DFT results

Calculations on a neutral Mg antisite on the Zn site (MgZn) (site 1 of 2) in MgZn3O4 [I-42m, no. 121] (32-atom supercell, referenced to the pure elements) with LAK (remark: doubtful: it includes the strain energy of another functional's geometry) yield a defect formation energy of -2.3 eV.
Calculations on the (001) GeSnO4 surface [P2_1/c, no. 14] (10.3 Å thin film) with DFT-PBEsol (remark: doubtful: it includes the strain energy of another functional's geometry) yield a specific surface energy of 1.6 J/m^2.
With DFT-PBEsol, we obtain for a S dopant on a N site (SN) (next to 2 Al and 4 Ga) in Al2GaN3 [I4/mmm, no. 139] (site fraction 1/15) a cell parameter a of 2.946 Å, a unit-cell edge length c of 12.75 Å, a mean dopant-site bond length (CN = 6) of 2.272 Å and a change in average atomic volume of 6.378 %.
Calculations on Ti2NbVO8 [C222, no. 21] with DFT-PBE yield a formation enthalpy of -2.8 eV per atom.
With DFT (LDA), we obtain for a 2D form of SnGeSe2 [Pmc2_1, no. 26] (1L) (remark: doubtful) a CBM depth below vacuum of 3.6 eV.
With DFT-r2SCAN, we obtain for a P dopant on a S site (PS) in Pb2STe [R-3m, no. 166] (site fraction 1/7) a computed max. energy gap near EF of 0.639 eV and a computed occupied-unoccupied gap of 0.000 eV.
With DFT-r2SCAN, we obtain for Sb substituting for S (site 2 of 4) in W3MoS8 [P-6m2] (1 in 24) (remark: doubtful: the moment doesn't fit the electron count, so bands are partly filled on this k-mesh) a total magnetic moment per cell of 0.825 Bohr magnetons and a largest local spin magnetic moment μ_spin of 0.127 Bohr magnetons.
In the lab, undoped Ba2ZrTiO6 (alloy, Pm-3m) shows a band gap of 3.3 eV (diffuse reflectance). With DFT-r2SCAN, we obtain for a neutral Ba monovacancy (VBa) in Ba2ZrTiO6 [Fm-3m, no. 225] (calculated in a cell of 40 atoms) (remark: doubtful: the moment doesn't fit the electron count, so bands are partly filled on this k-mesh) a computed max. energy gap near EF of 2.923 eV and a computed occupied-unoccupied gap of 0.000 eV.
With AM05, we obtain for a Zn dopant on a Si site (ZnSi) (next to 3 Ni and 6 Pd) in Pd3Ni3GeSi2 [P3, no. 143] (site fraction 1/6) a near-Fermi-level density of states (DOS, window half-width ≈ 0.4 eV) of 0.373 states/eV per atom.
Calculations on MnFe2Co [P4mm, no. 99] with PET-OMat-S (machine-learned potential) yield a G_VRH of 90.31 GPa, a Hill-averaged Young's modulus of 220.5 GPa, an elastic tensor component C11 of 214.8 GPa, an elastic tensor component C12 of 90.42 GPa, an elastic tensor component C13 of 89.36 GPa and an elastic tensor component C33 of 216.2 GPa.
Calculations on the (100) Nb2WMo2 surface [C2/m, no. 12] (13.0 Å thin film) with DFT (LDA) yield a specific surface energy of 3.2 J/m^2.
Calculations on the (010) Rh2O3(II)-type indium oxide surface (5.6 Å thin film) with DFT-PBE yield a specific surface energy of 1.2 J/m^2.